Computed values

Compound & Symmetry & Functional & Result & measured \\
\hline
orthorhombic bismuth selenide & Pnma, no. 62 & BEEF-vdW & volume 31.3 Å³ per atom & volume 28.11 Å³/atom (diffraction) \\
intermetallic BaPdInGa & R3m, no. 160 & DFT (r2SCAN) & volume 27.0 Å³ per atom & - \\
intermetallic Cu$_{3}$Ag & I4/mmm, no. 139 & hybrid DFT (HSE06) & lowest optical phonon at the zone centre (negative if imaginary) 111.5 cm⁻¹ & - \\
orthorhombic lanthanum tantalate & - & DFT (r2SCAN) & lattice constant a 3.952 Å; lattice constant b 14.71 Å; lattice constant c 5.649 Å; density 7.762 g/cm³; mean distance to the nearest neighbour 2.021 Å & a = 3.946, b = 14.706, c = 5.664 Å (diffraction, on the paper's own axes) \\